Computed values

Q: What does r²SCAN with spin-orbit coupling, by independent particles and with the shift to HSE06's gap, where absorption reaches 1 per μm give for NaCl-type BaSe (using the r2SCAN-rVV10 relaxed structure) (remark: by direct transitions alone, 0.21 eV above the indirect gap)?
A: The theoretical optical bandgap (E$_{g}$^opt) is 2.88 eV.
As measured, it has a band gap of 3.7 eV.

Task: estimate the vdW-DF-cx result for CoP$_{3}$ skutterudite.
Answer: C$_{33}$ 337 GPa, C$_{44}$ 115 GPa and C$_{66}$ 115 GPa

Task: estimate the r²SCAN result for B2 ScAl.
Answer: a 3.369 Å
In the lab, it shows a = 3.388 Å.

Q: What does BLYP give for stannite-type Cu$_{2}$ZnSnSe$_{4}$?
A: The a is 5.895 Å and the c-axis lattice parameter is 11.777 Å.
Measurements on it find a = 5.681, c = 11.34 Å (stannite, 300 K).

Q: What does LDA give for monoclinic NaSbS$_{2}$?
A: The theoretical E$_{g}$^dir is 0.28 eV.
In experiments on NaSbS2 (alloy, Fm-3m), the smallest direct gap is 2.0 eV (film, optical absorption).

Task: estimate the r²SCAN with independent particles and HSE06's gap, where absorption reaches 1 per μm result for tetragonal LaCuOS (P4/nmm, #129) (geometry optimized with r2SCAN).
Answer: theoretical optical bandgap (E$_{g}$^opt) 3.01 eV
Experimentally, LaCuOS (P4/nmm) has a band gap of 3.14 eV (tetragonal layered LaCuOS-type, powder, optical absorption edge).

Q: What does r²SCAN give for orthorhombic Ag$_{2}$GeS$_{3}$ (Cmc2$_{1}$, #36)?
A: The a is 11.808 Å, the unit cell dimension b is 7.053 Å and the c-axis lattice parameter is 6.448 Å.
Experimentally, it has a = 11.788, b = 7.075, c = 6.343 Å (300 K, synchrotron powder XRD, on the paper's own axes).

Q: What does revPBE give for orthorhombic As$_{2}$O$_{5}$ (P2$_{1}$2$_{1}$2$_{1}$, #19)?
A: The average volume per atom is 13.1 Å³/atom.
In the lab, As2O5 (P212121) shows a volume of 12.07 Å³/atom (diffraction).

Task: estimate the PBEsol result for zircon-type YCrO$_{4}$.
Answer: orientation-averaged shear modulus G 46.7 GPa, polycrystalline Young's modulus E 126 GPa, polycrystalline Poisson's ratio ν 0.347, C$_{11}$ 230 GPa, C$_{12}$ 58.7 GPa and C$_{13}$ 90.9 GPa

Task: estimate the PBEsol result for trigonal TiBr$_{2}$ (P$\bar{3}$m1, #164) (remark: it relaxed far from the starting structure).
Answer: E$_{f}$ -1.10 eV atom⁻¹
Measurements on TiBr2 (P-3m1) find a formation enthalpy of -405.4 kJ/mol (298.15 K).

Q: What does r²SCAN+D3 give for CsCl-type YIr?
A: The E$_{f}$ is -0.87 eV atom⁻¹.
When it is measured, the formation enthalpy is -132 kJ/mol (powder, direct synthesis calorimetry at 1473 K).

Q: What does vdW-DF2 give for cubic Li$_{2}$Pt$_{3}$B (P4$_{3}$32, #212)?
A: The E$_{f}$ is -0.63 eV atom⁻¹.